tetragonal CaNi$_{2}$B$_{2}$ (I4/mmm, #139) by r2SCAN+rVV10 => calculated band gap 0.00 eV
monoclinic Pb$_{2}$SnBrF$_{5}$ (Cm, #8) by r2SCAN+rVV10 => calculated band gap 3.13 eV
tetragonal Li$_{4}$WO$_{5}$ (I4, #79) by DD-r2SCANH with spin-orbit coupling => calculated band gap 5.85 eV; vs experiment: Li4WO5 (P-1): band gap = 4.12 eV (powder, UV-Vis diffuse reflectance)
monoclinic zinc phosphorus triselenide (C2/m, #12) by HSE => calculated band gap 2.18 eV
cubic Cs$_{2}$AgRhF$_{6}$ (Fm$\bar{3}$m, #225) by HSE => calculated band gap 3.75 eV
tetragonal YBi$_{2}$O$_{4}$I (P4/mmm, #123) by HSE => calculated band gap 2.17 eV
orthorhombic tantalum pentoxide (Pmmn, #59) by HSE => calculated band gap 3.85 eV; vs experiment: Ta2O5 (phase not stated): band gap = 3.9 eV
orthorhombic Na$_{5}$Bi$_{2}$H (Amm2, #38) by r²SCAN => calculated band gap 0.40 eV